Computed values

At the SevenNet-l3i5 (machine-learned potential) level, Ag2HfWO6 (space group #146) shows a volume of 14.4 Å³ per atom. At the r2SCAN level, V4Mo3Ir2 (space group #164) (8 GPa) shows a volume of 13.8 Å³ per atom. At the SG4 level, Au2Ag2Ga (space group #63) shows a volume of 17.1 Å³ per atom. According to Stillinger-Weber (force field), ordered HgSe0.125Te0.875 (space group #25) (biaxial ε_∥ = +1.2%, (001) plane) has a volume of 33.3 Å³ per atom. According to PBEsol, KInSe (space group #63) has a volume of 30.8 Å³ per atom. At the PET-OMat-S (machine-learned potential) level, Na2MnSiSe4 (space group #81) shows a volume of 27.2 Å³ per atom. At the SevenNet-0 (machine-learned potential) level, NaH6PO6 (space group #19) (5 GPa) shows a volume of 8.5 Å³ per atom. Experimentally, NaH6PO6 (P212121) at ambient pressure has a volume of 9.77 Å³/atom (diffraction). According to PBEsol, TaNb2Mo3 (space group #10) (biaxial ε_∥ = -1.5%, (001) plane) has a volume of 16.1 Å³ per atom. According to MACE-MPA-0 (machine-learned potential), CrCo7 (space group #123) (biaxial ε_∥ = -1.5%, (001) plane) has a volume of 10.7 Å³ per atom. According to r2SCAN, ZrCrGe (space group I4/mmm) (remark: not the ground state; doubtful) has a volume of 16.2 Å³ per atom. According to r2SCAN-L, hcp chromium (space group #194) has a volume of 11.6 Å³ per atom. Measurements on Cr (Im-3m) find a volume of 11.99 Å³/atom (diffraction). At the PBEsol level, HfTa2NbC3 (space group R3m) shows a volume of 12.5 Å³ per atom.